Calculated properties

formula	symmetry	case	measured	functional	remark	result
CsBrF$_2$	#166	-1.5% biaxial strain in the (0001) plane	-	r2SCAN	-	volume 23.2 Å³/atom
BSCl	P21/m	-	-	PET-MAD-S 1.6+D3(BJ) (machine-learned potential)	-	lowest optical phonon at the zone centre (negative if imaginary) 81.67 cm⁻¹
FePt2Ni	P4/mmm	+1% biaxial strain in the (001) plane	-	r2SCAN	-	volume 13.6 Å³/atom
Ir$_3$WTi$_4$	#139	-	-	PET-OMat-S (machine-learned potential)	-	volume 15.2 Å³/atom
kagome FeGe	-	-1.2% uniaxial strain along [1-100]	unstrained FeGe (hexagonal, P6/mmm): ordered moment 1.67 μB (for Fe, 4.2 K)	PBEsol+SOC	-	density of states within about 0.2 eV of the Fermi level 0.816 states/eV per atom; largest spin moment on one atom 1.521 μB; largest orbital moment on one atom, in size 0.047 μB
AgLiYBa	#139	-	-	vdW-DF-cx	-	density of states within about 0.4 eV of the Fermi level 0.950 states/eV per atom; highest zone-centre vibration of the computed cell 319.2 cm⁻¹
GaRuSr	#129	-	-	MACE-MPA-0 (machine-learned potential)	-	lowest optical phonon at the zone centre (negative if imaginary) 86.28 cm⁻¹
Sr2AlVO6	Fm-3m	-	-	LDA (VWN)	doubtful	mean electron mass 1.17 m_e
CdSiPAs	I212121	-	-	PBEsol	-	bulk modulus 75 GPa
PtIr	#166	-	-	HSE06	doubtful: it includes the strain energy of another functional's geometry	energy of formation 0.10 eV/atom
AuCuLu$_{10}$	#139	-	-	PBEsol	-	bulk modulus 52 GPa
Ga4PAs2Sb	Pmm2	-	-	PBEsol	without LO-TO splitting	top optical phonon 348 cm-1
AlGa$_2$CdBa	#119	-	-	PBEsol	-	lowest optical phonon at the zone centre (negative if imaginary) 69.27 cm⁻¹
MgSbSe$_2$Br	#12	-	-	LDA	-	mean electron mass 0.28 m_e
Sc$_4$NS$_3$	#65	-	-	HSE06	-	calculated band gap 0.00 eV
β-BeO	-	-2% biaxial strain in the (110) plane	unstrained BeO (beta, tetragonal, P42/mnm): density 2.69 g/cm³; unstrained BeO (β, P42/mnm): a = 4.75, c = 2.74 Å (high-temperature phase, prepared at 2100 C, X-ray diffraction)	r2SCAN	-	lattice constant a 4.591 Å; lattice constant c 2.632 Å; density 2.997 g/cm³; mean distance to the nearest neighbour 1.594 Å; shortest distance from O to its first shell of neighbours 1.586 Å; longest distance from O to its first shell of neighbours 1.662 Å
Ge2Y2S5	P-3m1	-	-	revTPSS	-	hole mass (harmonic mean over directions) 0.804 m_e
InBr$_2$Cl	#5	-	-	HSE06+D3	-	mean distance from Cl to its 2 nearest neighbours 2.553 Å; mean distance from Br to its 2 nearest neighbours 2.677 Å
Al$_3$Cu$_2$Ca	#191	-	-	PBEsol	-	elastic constant C33 200.8 GPa; elastic constant C44 70.08 GPa; Drude plasma energy (mean over directions) 5.454 eV; Drude plasma energy (in the basal plane) 5.432 eV; Drude plasma energy (along c) 5.496 eV; resistivity times mean free path, ρλ (mean over directions) 14.45 10⁻¹⁶ Ω m²
4H-SiC	P63mc	+3% biaxial strain in the (10-10) plane, other dimensions held	unstrained SiC (3C, F-43m): smallest direct gap 6.0 eV (298 K)	AM05	-	calculated smallest direct gap 3.094 eV
MgAg$_2$GeTe$_4$	#121	on the lattice of K2MgGeTe4	-	HISS	-	calculated band gap 0.73 eV
TiTe2Se	P21/m	-	-	HSE06+D3(BJ)	-	volume 22.5 Å³/atom
TlClBr$_2$	#1	-	-	DD-RSH-CAM+SOC	-	calculated smallest direct gap 3.511 eV
SnInNaF$_6$	#149	-0.5% biaxial strain in the (0001) plane	-	HSE06	-	strain normal to the (0001) plane 0.605 %
GeS$_2$	#122	at 6 GPa	GeS2 (I-42d) at ambient pressure: volume 22.88 Å³/atom (diffraction)	LDA	-	volume 18.8 Å³/atom
Ba2Au2Sn	Immm	+3% biaxial strain in the (100) plane	-	r2SCAN+SOC	-	volume 31.3 Å³/atom
TaZrSi	Fmmm	-	-	PET-OMAD-S (machine-learned potential)	-	energy of formation -0.73 eV/atom
TiCu$_2$Fr$_2$Te$_4$	#21	-	-	r2SCAN	-	calculated band gap 1.21 eV
Al$_2$Li$_2$Se$_3$Te	#5	-	-	r2SCAN	-	mean distance from the Li site to its 4 nearest neighbours 2.620 Å
TiMgCu$_2$S$_2$Se$_2$	#42	-	-	PBEsol	-	volume 20.6 Å³/atom
ZrTiS3Se	Cm	-	-	rVV10	-	volume 22.1 Å³/atom
VW$_2$HfC$_4$	#139	-	-	WC	-	density of states within about 0.2 eV of the Fermi level 0.492 states/eV per atom